DFT results

At the DFT-PBE level, hexagonal TiWN2 [P-6m2] shows a mean density of states in a window of roughly ±0.2 eV centred on EF of 0.213 states/eV per atom and an avg. Fermi velocity vF of 2.369 10⁵ m/s.

At the DFT-PBE level, tetragonal osmium dioxide [P42/mnm] (-4.5% biaxial strain in (110), no Poisson relaxation) shows a mean density of states in a window of roughly ±0.2 eV centred on EF of 0.538 states/eV per atom, a strain energy per atom of 129.1 meV per atom and a mean in-plane stress (negative in compression) of -46.40 GPa.

Measurements on NaCl (Fm-3m) find a volume of 21.99 Å³/atom (293 K, diffraction). At the DFT-PBE level, rock-salt NaCl shows a volume of 23.3 Å³ per atom.

According to B3PW91, GaBPSb [P3m1] (+2% biaxial strain in the (0001) plane) has a computed minimum direct band gap of 1.693 eV.

In experiments on unstrained Lu (P63/mmc), the resistivity is 58.2 μΩ cm (polycrystal, 295 K, handbook value). According to DFT-r2SCAN, hcp lutetium (+1% [0001] uniaxial strain) has an intrinsic resistivity at 300 K of 55.4 uOhm cm.

Measurements on V2AlC (P63/mmc) find a formation enthalpy of -188.3 kJ/mol (298 K, from measured equilibrium temperature). According to SevenNet-0 (machine-learned potential), 211 MAX phase vanadium aluminum carbide has an E_form of -0.55 eV/atom.

According to DFT-PBEsol, rhombohedral sodium bismuth sulfide [R-3m] (remark: without LO-TO splitting) has a highest-frequency Γ mode without LO–TO splitting of 253 cm^-1.

At the PET-OMat-S (machine-learned potential) level, trigonal cadmium metaarsenate [P-31m] (under 1.5 GPa pressure) (remark: without LO-TO splitting) shows a highest-frequency Γ mode without LO–TO splitting of 712 cm^-1.